DFT results

Formula & Symmetry & Case & Method & Remark & Result & measured \\
\hline
(100) tetragonal lanthanum vanadate surface & I4$_1$/amd, no. 141 & t$_{film}$ = 7.5 Å & DFT-PBEsol & - & calculated E$_g$^dir 3.287 eV & - \\
rhombohedral barium titanate & - & - & WC & - & calculated electronic band gap 2.57 eV & BaTiO3 (perovskite, P4mm): band gap = 3.3 eV (approximate) \\
(010) indium antimonide surface & Pmmn, no. 59 & t$_{film}$ = 12.2 Å & PET-MAD-S 1.6 (machine-learned potential) & doubtful & surface formation energy 0.33 J/m² & - \\
AlInN$_2$ & P3m1, no. 156 & neutral Cu$_{\mathrm{i}}$, vs. pure elements, 36 atoms/cell & DFT-PBE & - & defect formation enthalpy ΔH$_f$ 3.84 eV & - \\
CrCuF$_4$ & Cmmm, no. 65 & - & DFT-PBEsol & - & enthalpy of formation -2.05 eV atom⁻¹ & - \\
Al$_4$Se$_3$S & P3m1, no. 156 & Ge$_{\mathrm{Al}}$ (site 4 of 4), 1/16 substitution & r²SCAN+D3(BJ)-ATM & doubtful: it includes the strain energy of another functional's geometry & ΔE$_{sub}$ 2.01 eV & - \\
(001) rubidium fluorosulfite surface & P2$_1$/m, no. 11 & t$_{film}$ = 6.8 Å & PBE+D3(BJ) & - & ionization energy 6.32 eV & - \\
tetragonal germanium disulfide & I$\bar{4}$2d, no. 122 & - & DFT-PBEsol & - & volume 23.4 Å³ per atom & volume = 22.88 Å³/atom (diffraction) \\